DFT results

r²SCAN predicts that CoAl (cobalt monoaluminide) (R3̄m) (remark: doubtful) has a density of states within about 0.4 eV of the Fermi level of 0.364 states/eV per atom. GGA-PBEsol gives CoPdPtNi (Pm) a volume of 13 Å³ per atom. GW (G0W0 from PBE) predicts that WSO₆ (R3̄) has a computed band gap of 2.9 eV. PET-MAD-S 1.6 (machine-learned potential) gives In₅GaAsP₂Sb₃ (Pm) an energy of formation of -0.3 eV per atom. GGA-PBE gives paradamite (HZn₂AsO₅) (remark: doubtful: it includes the strain energy of another functional's geometry) an energy of formation of -1.3 eV per atom. In experiments on HZn2AsO5 (Pnnm), the formation enthalpy is -1402 kJ/mol (powder, 298.15 K, acid-solution calorimetry in 5 N HCl). AM05 gives TiSn₂S₆ (C2/m) (remark: doubtful: it includes the strain energy of another functional's geometry) an energy of formation of -0.7 eV per atom. PBEsol+D3(BJ) gives the (0001) surface plane of rh-diindium trioxide (film thickness 4.9 Å) (remark: doubtful: it includes the strain energy of another functional's geometry) a surface energy of 1.6 J/m². PBE+D3(BJ) predicts that LiAlSe₂ (lithium aluminum diselenide) (Cm) has a computed band gap of 0.7 eV. In experiments on LiAlSe2 (Pna21), the band gap is 3.6 eV (powder, optical band gap). r²SCAN gives Cu substituting for Ni in Ni2B (I4/mcm) (1 in 16) a density of states within about 0.4 eV of the Fermi level of 0.576 states/eV per atom. GGA-PBE predicts that the (110) surface plane of La₂CuSi (P4/mmm) (film thickness 10.3 Å) has a surface energy of 0.7 J/m². MACE-MPA-0 (machine-learned potential) gives zirconium at the niobium position in A15 Nb₃Ga (site fraction 1/24) a substitution energy of -0.1 eV. GGA-PBEsol predicts that a two-dimensional crystal of WMoS₃Se (Cm) (layer count 1) (remark: doubtful) has an ionization potential of 5.9 eV.